Na$_2$FeO$_4$ (sodium iron oxide) (Cmcm), (001) biaxial strain, ε = -1.6%
functional: DFT (r2SCAN)
largest local magnetic moment (spin contribution): 1.299 Bohr magnetons

Ta$_6$CN$_2$ (P$\bar{3}$1c)
functional: rSCAN
remark: doubtful: it includes the strain energy of another functional's geometry
energy relative to the ordered P312 structure: 0.179 meV atom⁻¹

intermetallic Co$_3$Ni$_4$Cu$_3$ (P3m1)
functional: MACE-MPA-0 (machine-learned potential)
volume: 11 Å³ per atom

zinc-blende Sn$_{0.5}$Ge$_{0.5}$
functional: DFT-PBEsol
volume: 29 Å³ per atom

zinc-blende AlAs (F$\bar{4}$3m), -4.5% (110) biaxial strain, out-of-plane dimension fixed
functional: DFT (r2SCAN)
theoretical smallest direct gap: 3.083 eV
experiment: unstrained AlAs (F-43m): smallest direct gap 3.02 eV

intermetallic Fe$_5$Cu$_3$ (I4/mmm)
functional: DFT (r2SCAN)
density of electronic states g(E) within roughly 0.2 eV on either side of the Fermi level: 0.652 states/eV per atom
near-E$_F$ spin polarization: -57.45 %
largest local magnetic moment (spin contribution): 2.847 Bohr magnetons

intermetallic TaW (I4$_1$/amd)
functional: MACE-MPA-0 (machine-learned potential)
enthalpy of formation: -0.1 eV per atom

CdZnSn$_2$O$_6$ (cadmium zinc tin oxide) (R3)
functional: DFT-PBEsol
compression modulus: 148 GPa

CuGeSb$_2$S$_5$ (P3m1), (0001) biaxial strain, ε = -0.5%
functional: LDA (VWN)
density of electronic states g(E) within roughly 0.2 eV on either side of the Fermi level: 0.454 states/eV per atom

CaMnN$_2$ (calcium manganese nitride) (P6$_3$/mmc), AFM, alternating (10$\bar{1}$0) planes
functional: rSCAN
remark: doubtful: it includes the strain energy of another functional's geometry
E − E$_{FM}$ (FM-initialized reference): 7.70 meV per Mn atom

InScZnO$_4$ (indium scandium zinc oxide) (R3m), (0001) biaxial strain, ε = -1%
functional: DFT (LDA)
volume: 12 Å³ per atom

ordered Ta$_{0.5}$Nb$_{0.5}$Ir (P4/mmm)
functional: DFT-PBEsol
unit-cell parameter a: 2.847 Å
cell length c: 7.695 Å
density: 17.52 g/cc
mean NN distance: 2.781 Å
smallest first-neighbour distance of tantalum: 2.777 Å
maximum distance from Ta to its first-shell neighbors: 2.847 Å

Cr$_3$SiO$_8$ (Pmmm)
functional: PET-OMat-S (machine-learned potential)
volume: 9 Å³ per atom

W$_2$Ta$_2$CN$_3$ (P4/mmm), 8 GPa
functional: DFT (r2SCAN)
unit-cell parameter a: 4.368 Å
cell length c: 4.331 Å
density: 15.75 g/cc
mean NN distance: 2.166 Å
mean bond length between the W site and its 6 nearest neighbours: 2.178 Å

WMo3S8 (P-6m2), +2% biaxial strain in the (0001) plane
functional: PET-OMat-S+D3(BJ) (machine-learned potential)
E$_{strain}$: 11.30 meV atom⁻¹
⟨σ$_∥$⟩ (tension positive): 5.045 GPa

CdNiCl$_4$ (cadmium nickel chloride), 2D sheet
functional: r²SCAN+rVV10
magnetic moment: 0.3 μ_B/atom

Pb$_3$ZrTi$_2$O$_9$ (lead zirconium titanium oxide) (Cmm2), 7.5 GPa
functional: PET-OMAD-S (machine-learned potential)
lowest optical phonon frequency at Γ (imaginary shown as negative): -33.23 1/cm

AlB$_3$P$_4$ (P$\bar{6}$m2)
functional: PBE+D3(BJ)
enthalpy of formation: 0.4 eV per atom

CdCoF4 (Cmmm), spins alternating (010) planes
functional: DFT-PBEsol
density: 5.153 g/cc
mean NN distance: 2.050 Å

anatase HfO2 (I41/amd)
functional: HSE06@PBE
theoretical VBM–CBM gap: 6.3 eV
experiment: HfO2 (phase not stated): band gap 6.0 eV

ScInN2 (R-3m)
functional: DFT-PBE
C$_{13}$: 88.18 GPa
C$_{33}$: 339.4 GPa
C$_{44}$: 76.33 GPa
ν$_{VRH}$: 0.264
polycrystalline longitudinal elastic wave velocity v$_l$: 7.010 km/s
polycrystalline transverse sound velocity: 3.969 km/s

wurtzite MgS
functional: DFT (LDA)
volume: 22 Å³ per atom
experiment: MgS (Fm-3m): volume 17.61 Å³/atom (diffraction)

intermetallic MnNi$_2$Au (Pmm2)
functional: DFT-PBE
enthalpy of formation: 0.0 eV per atom

InSe (indium selenide), 2D sheet, ε$_{biax}$ = +0.75% in plane
functional: DFT-PBE
electron band mass: 0.18 mₑ

wurtzite ZnO (P6$_3$mc)
functional: DFT (LDA)
remark: without LO-TO splitting
highest-frequency Γ mode without LO–TO splitting: 553 1/cm
experiment: highest zone-centre phonon 551.7 cm⁻¹ (single crystal, 10 K, inelastic neutron scattering)

2H-Si$_{0.5}$Ge$_{0.5}$, (0001) biaxial strain, ε = +1.5%
functional: DFT (r2SCAN)
(0001) out-of-plane strain: -0.372 %

CaCl2-type CaBr2 (Pnnm), -1% uniaxial strain along [010]
functional: DFT-PBE
electron band mass: 0.80 mₑ

KNbO$_3$ (potassium niobium oxide) (P4mm), uniaxial strain ∥ [110]: -2.25%
functional: DFT (r2SCAN)
E$_{strain}$: 5.411 meV atom⁻¹
uniaxial stress (tension positive): -5.881 GPa

ordered Mg$_{0.25}$Zn$_{0.75}$O (I$\bar{4}$2m), (001) biaxial strain, ε = -0.75%
functional: DFT-PBE
volume: 12 Å³ per atom

BeGa2O4 (P21/m), +1.2% biaxial strain in the (001) plane
functional: WC
E$_{strain}$: 2.063 meV atom⁻¹
⟨σ$_∥$⟩ (tension positive): 2.369 GPa

TiMoC (titanium molybdenum carbide) (P3m1), (10$\bar{1}$0) biaxial strain, ε = -2.4%
functional: PET-OMat-S (machine-learned potential)
E$_{strain}$: 17.88 meV atom⁻¹
⟨σ$_∥$⟩ (tension positive): -9.788 GPa

Ga$_4$In$_4$SSe$_7$ (P3m1), (0001) biaxial strain, ε = +1.5%
functional: HSE06@PBE
theoretical VBM–CBM gap: 0.9 eV